DFT results

formula & space group & lab value & functional & remark & incompressibility [GPa] \\
\hline
CaSb$_2$F$_{12}$ & P-1 & - & PET-MAD-S 1.6+D3(BJ) (machine-learned potential) & - & 19 \\
Pd$_6$Cu$_2$Ge & P-62m & - & DFT (PBEsol) & - & 186 \\
BaMg$_2$AuZn & I4mm & - & PET-OMat-S (machine-learned potential) & - & 38 \\
In$_5$Te$_2$SeS$_2$ & R-3m & - & DFT (PBEsol) & - & 52 \\
Pt6Ni2Al & C2/m & - & PET-OMat-S (machine-learned potential) & - & 216 \\
Ti$_2$Ni$_3$ & Cmcm & - & PET-OMat-S (machine-learned potential) & - & 160 \\
Ge$_4$C & C2/m & - & DFT (PBEsol) & - & 92 \\
Mg$_2$Pb$_2$SnS$_5$ & R-3m & - & DFT (PBEsol) & - & 65 \\
W4Al3InO16 & P-1 & - & CHGNet 0.3.0 (machine-learned potential) & - & 178 \\
Rh3Pb & Fmmm & - & PET-MAD-S 1.6 (machine-learned potential) & - & 188 \\
Ru3Pt2Ni & Cm & - & DFT (PBEsol) & - & 302 \\
Cs$_2$NaLiTeSe & I2$_1$2$_1$2$_1$ & - & DFT (PBEsol) & - & 18 \\
Co$_2$CuAl$_4$ & I4/mmm & - & DFT (PBEsol) & - & 117 \\
InMnGaF$_6$ & P312 & - & PET-OMat-S (machine-learned potential) & - & 33 \\
Ta3WRu2 & P4/mmm & - & PET-MAD-S 1.6 (machine-learned potential) & - & 192 \\
HfNb$_2$AlC$_2$ & P6$_3$/mmc & - & PET-OMat-S (machine-learned potential) & - & 184 \\
V$_2$CrPd & Ama2 & - & SevenNet-l3i5 (machine-learned potential) & - & 202 \\
YCuZn & P-62m & - & DFT (PBEsol) & - & 87 \\
Cu2Ge3O8 & C2/m & - & DFT (PBEsol) & not the ground state & 151 \\
TaNb2Ge2 & P4/mbm & - & PET-OMAD-S (machine-learned potential) & - & 178 \\
SrCaSe2S2 & Pnc2 & - & DFT (PBEsol) & - & 53 \\
TiV5 & P2/m & - & DFT (PBEsol) & - & 176 \\
PtTeSe$_4$ & C2/m & - & rVV10 & - & 42 \\
cubic CaGeO3 perovskite & Pm-3m & CaGeO3 (orthorhombic perovskite, Pnma): bulk modulus = 194 GPa (single crystal, high-pressure single-crystal X-ray diffraction) & hybrid DFT (HSE06) & - & 206 \\
Pb$_2$Cd$_2$Sn$_4$TeS$_7$ & Cm & - & PET-OMat-S (machine-learned potential) & - & 25 \\
Sr$_2$Ag$_3$GaAl$_4$ & P-4m2 & - & DFT (PBEsol) & - & 66 \\
GdDyV$_2$O$_8$ & I-4m2 & - & SevenNet-l3i5 (machine-learned potential) & - & 124 \\
MgZnPbMnO$_6$ & R3 & - & PET-OMat-S+D3(BJ) (machine-learned potential) & - & 155 \\
PS$_2$ & P-3m1 & - & rev-vdW-DF2 & - & 48 \\
Ta$_3$S$_5$ & P1 & - & MACE-MPA-0 (machine-learned potential) & - & 82 \\
TiWCu & P4/nmm & - & DFT (r2SCAN) & - & 194 \\
inverse perovskite Ba3PbO & Pm-3m & - & MACE-MPA-0 (machine-learned potential) & - & 35 \\